WCu (space group R-3m) by DFT (PBE) → formation energy per atom 0.4 eV per atom
vanadium(III) oxybromide, ultrathin sheet, lattice parameters set to TiOBr values by r2SCAN+rVV10 → maximum atom-resolved spin moment 1.881 μ_B
Pb₂BiTaO₆ (space group Amm2), (100) in-plane biaxial strain of +3% by HSE06@PBE → calculated band gap 2.8 eV
RbFePBr (space group Cc) by revPBE (remark: doubtful) → average DOS within approximately ±0.2 eV of the Fermi level 0.730 states/eV per atom
Si2N2O (space group Cmc21), +2.4% uniaxial strain along [100] by DFT (PBEsol) → hole effective mass mh* harmonically averaged over directions 1.755 m_e
ordered Hf₀.₂₅Ti₀.₇₅Si (space group Pmmm) by DFT (PBEsol) → average volume per atom 15 A^3/atom
Ho₂Gd₃Ga₃ (space group P6₃/mcm) by PBE+U → average volume per atom 27 A^3/atom
tetragonal perovskite strontium stannate by SevenNet-l3i5 (machine-learned potential) → average volume per atom 14 A^3/atom [measured: SrSnO3 (Pnma): volume = 13.13 Å³/atom (diffraction)]